First-principles data

1. Fe2CoNi in P4/mmm, +0.5% biaxial strain in the (001) plane: LDA V/N 10 Å3/atom
2. B2NP in R3m, +2% biaxial strain in the (0001) plane: LDA εzz (z normal to the (0001) plane) -0.489 %
3. TaV2CN2 in Amm2: r²SCAN d_max from Ta to its first coordination shell 2.192 Å
4. ordered Cd0.2Zn0.8O in Cm, +0.8% biaxial strain in the (001) plane: PBEsol lattice constant a 11.01 Å, unit cell dimension b 3.303 Å, lattice parameter c 8.072 Å, mass per unit volume 5.956 g/cm³, mean NN distance 1.994 Å, shortest center-to-vertex distance in the Zn coordination polyhedron 1.961 Å
5. SnSi4Ge5 in Cm: SevenNet-l3i5 (machine-learned potential) polycrystalline shear modulus in the Voigt-Reuss-Hill approximation 32.75 GPa, modulus of elasticity (Hill average) 84.92 GPa, ν_VRH 0.297, calculated Vickers hardness (empirical relation) 4.945 GPa, longitudinal sound velocity vl (polycrystalline) 5.155 km/s, transverse sound velocity vt of the polycrystalline aggregate 2.772 km/s
6. γ-P3N5: PBE V/N 10 Å3/atom; vs measured: volume 9.25 Å³/atom (diffraction)
7. Pb2CGe in P63mc: LAK (remark: doubtful: it includes the strain energy of another functional's geometry) E_f 1.0 eV per atom
8. ZnMnSeS in P3m1, -0.8% biaxial strain in the (0001) plane: MACE-MPA-0 (machine-learned potential) V/N 23 Å3/atom
9. Ca5ZnO6 in P-3m1: PBE electron band mass 0.69 m_e
10. HgMnS2 in Cm, -0.8% biaxial strain in the (001) plane: PBE d_max from S to its first coordination shell 2.574 Å, εzz (z normal to the (001) plane) 0.666 %
11. Ta2CSi in Pmc21: r2SCAN+SOC computed electronic band gap 0.0 eV
12. YBiH2O4 in Pm: PBEsol E_f -2.0 eV per atom
13. Ga2Al2P3As in Pm, +1.2% biaxial strain in the (100) plane: rSCAN computed electronic band gap 1.7 eV
14. CdTiCl6, two-dimensional (2D) nanosheet, +1.6% biaxial strain in its plane: PET-OMat-S (machine-learned potential) (remark: without LO-TO splitting) ω_max(Γ) 343 1/cm
15. ordered Sn0.25Si0.75C in P-43m, -2.4% uniaxial strain along [111]: GW (G₀W₀@PBE) computed direct gap Eg,dir 2.372 eV
16. rock-salt CdS in Fm-3m: PBEsol mass per unit volume 6.064 g/cm³, mean NN distance 2.704 Å, lattice constant a 5.409 Å, avg. NN distance at the Cd site (6 neighbors) 2.704 Å; vs measured: a = 5.464 Å (powder); CdS (hexagonal, P63mc): density 4.826 g/cm³ (single crystal, 298 K)
17. Cu3Au-type MnPt3: r2SCAN+rVV10 E_f -0.5 eV per atom
18. Nb6CN2 in P-3m1, -3% biaxial strain in the (0001) plane: MACE-MPA-0 (machine-learned potential) V/N 13 Å3/atom
19. HfSnS4 in P-3m1: PBE+D3(BJ) polycrystalline shear modulus in the Voigt-Reuss-Hill approximation 25.12 GPa, modulus of elasticity (Hill average) 61.53 GPa, elastic stiffness constant C11 135.9 GPa, elastic stiffness constant C12 29.69 GPa, elastic stiffness constant C13 9.98 GPa
20. SnGeSi2N4 in I-4: PBEsol mass per unit volume 5.019 g/cm³, mean NN distance 1.925 Å, lattice constant a 5.171 Å, lattice parameter c 7.510 Å, avg. NN distance at the Sn site (4 neighbors) 2.500 Å
21. PbZrSe3 in P63/mmc, on the lattice of BaZrSe3: r²SCAN (remark: doubtful) density of states within about 0.2 eV of the Fermi energy 0.060 states/eV per atom
22. Mg6HgS7 in R-3m: PBE electron band mass 0.48 m_e
23. Nb2C in P-3m1, -1.5% uniaxial strain along [11-20]: PBE V/N 14 Å3/atom
24. Ti2HfCN2 in P3m1: LDA (VWN) computed electronic band gap 0.0 eV
25. Cu2InAlSe4 in I-4, -1.5% uniaxial strain along [100]: PBE (remark: doubtful: it includes the strain energy of another functional's geometry) strain-induced change in total energy 2.258 meV per atom
26. Na3PaF8 in I4/mmm, +2.4% uniaxial strain along [001], other dimensions held: r²SCAN mean NN distance 2.264 Å, shortest center-to-vertex distance in the Pa coordination polyhedron 2.211 Å, d_max from Pa to its first coordination shell 2.211 Å
27. NbWCo4 in F-43m, -2.25% uniaxial strain along [110]: MACE-MPA-0 (machine-learned potential) strain-induced change in total energy 4.736 meV per atom, σ_uniaxial (tensile > 0) -5.471 GPa
28. Si in C2/m: PBE transverse sound velocity vt of the polycrystalline aggregate 4.955 km/s, Debye temperature ΘD from the average sound velocity 589.1 K; vs measured: Si (Fd-3m): transverse speed of sound 5.32 km/s (298 K, quasi-isotropic), Debye temperature 625 K (approximate value)
29. Y2Sc2InN5 in R3m, -3% biaxial strain in the (11-20) plane: PBE lattice parameter c 39.26 Å, mass per unit volume 5.987 g/cm³, mean NN distance 2.271 Å, shortest center-to-vertex distance in the Sc coordination polyhedron 2.217 Å, d_max from Sc to its first coordination shell 2.335 Å, εzz (z normal to the (11-20) plane) 1.840 %
30. TaNbO5 in P2/m, +2.4% biaxial strain in the (001) plane, other dimensions held: HSE06@PBE computed electronic band gap 4.4 eV
31. Li7Pb2 in Cmmm: vdW-DF-C09 density of states within about 0.4 eV of the Fermi energy 0.193 states/eV per atom
32. WSeS, sheet: r2SCAN+SOC (remark: doubtful) electron affinity 3.5 eV